MACE-MPA-0 (machine-learned potential) gives InSSeY (R3m) a V/N of 28.4 Å³/atom.

r2SCAN meta-GGA gives Hf3Cu2Ag (Cmm2) a V/N of 17.6 Å³/atom.

r²SCAN+rVV10 gives MoN<sub>2</sub> (P6<sub>3</sub>/mmc) (-2.4% uniaxial strain along [11-20]) a V/N of 9.3 Å³/atom.

PET-MAD-S 1.6 (machine-learned potential) gives MoN<sub>2</sub>Zn (P6<sub>3</sub>mc) a V/N of 10.5 Å³/atom.

DFT (PBEsol) predicts that Cu<sub>4</sub>K<sub>4</sub>S<sub>3</sub>Se (Imm2) (+1.2% biaxial strain in the (010) plane) has a V/N of 22.0 Å³/atom.

r2SCAN meta-GGA predicts that Ag<sub>4</sub>Ga<sub>3</sub>SiY<sub>2</sub> (Amm2) has a V/N of 19.2 Å³/atom.

rVV10 gives PtS<sub>6</sub>SnTi (R3) (at 8 GPa) a V/N of 18.5 Å³/atom.

SOGGA11 predicts that HfPdTaTi (P4mm) has a V/N of 18.3 Å³/atom.

r2SCAN meta-GGA predicts that InGaSb2 (P-4m2) has a V/N of 32.0 Å³/atom.

r²SCAN+rVV10 predicts that CoRuTa<sub>6</sub> (Pm-3) has a V/N of 16.4 Å³/atom.

HSE06 hybrid DFT predicts that AlHf<sub>4</sub>InNb<sub>4</sub> (Cmmm) has a V/N of 19.8 Å³/atom.

PET-OMat-S (machine-learned potential) predicts that Cd<sub>3</sub>S<sub>7</sub>Zn<sub>4</sub> (R3m) has a V/N of 22.7 Å³/atom.

HSE06 hybrid DFT gives InMg<sub>2</sub> (Immm) a V/N of 22.9 Å³/atom.

PET-MAD-S 1.6 (machine-learned potential) predicts that AgZr<sub>5</sub> (P4/mmm) has a V/N of 22.5 Å³/atom.

MACE-MPA-0 (machine-learned potential) gives VPt (P4/mmm) a V/N of 14.3 Å³/atom. In the lab, VPt (P4/mmm) shows a volume of 14.08 Å³/atom (diffraction).

DFT (PBEsol) gives BrCl<sub>5</sub>Cs<sub>2</sub>Ru (I4mm) a V/N of 29.5 Å³/atom.

DFT (PBEsol) predicts that InMnP (P4/nmm) has a V/N of 15.4 Å³/atom.

r2SCAN meta-GGA gives Al<sub>3</sub>B<sub>4</sub>N<sub>7</sub> (R3m) a V/N of 7.9 Å³/atom.

r2SCAN meta-GGA gives Cu<sub>2</sub>S<sub>2</sub>Se<sub>2</sub>SnZn (C2) a V/N of 21.4 Å³/atom.

HSE06 hybrid DFT predicts that AuO<sub>3</sub>Ru (Pmmm) has a V/N of 11.7 Å³/atom.

PET-OMAD-S (machine-learned potential) gives Cs3K2AgSb2 (R-3m) a V/N of 39.9 Å³/atom.

r2SCAN meta-GGA gives Al<sub>7</sub>InN<sub>8</sub> (P3m1) a V/N of 11.0 Å³/atom.

PET-OMat-S (machine-learned potential) predicts that Sr2Mg2SeS3 (Pmm2) has a V/N of 24.4 Å³/atom.

PET-MAD-S 1.6 (machine-learned potential) gives CaF<sub>4</sub>Hg (P4/mmm) a V/N of 13.9 Å³/atom.